DFT results

Formula  Symmetry  System  Theory  Remark  Volume per atom [A^3/atom]  lab value
Ag3 P7 Si1  P21/m, #11  -  DFT-LDA  -  18  -
Rh3PtNi2Al6  P4mm  -2.25% biaxial strain in the (001) plane  AM05  -  13  -
GeSiO4  P63  -  rigid-ion Morse (force field)  doubtful  19  -
Ba2 O9 Sr1 Ti3  Cmmm, #65  at 4 GPa  PET-MAD-S 1.6 (machine-learned potential)  -  12  -
PbCdSeTe  P3m1  -  PET-OMat-S (machine-learned potential)  -  39  -
Si2 Ti1 Zr1  Pmmm, #47  -  DFT-LDA  -  16  -
hcp Mg  P63/mmc  at 8 GPa  RPBE+D3  -  20  Mg (P63/mmc) at ambient pressure: volume = 23.79 Å³/atom (diffraction)
Hf2 Zn1  I4/mmm, #139  -  DFT (PBE)  -  20  -
NbTiSiGe  Pmmm  at 5 GPa  optB88-vdW  -  16  -
Ga2AsSb  P3m1  -  DFT (PBEsol)  -  26  -
CdSeO4  Cmcm  -  PET-OMat-S (machine-learned potential)  -  15  -
Br1 Cs3 I2  P4/mmm, #123  under biaxial strain of +0.5% in the (001) plane  DFT (PBEsol)  -  44  -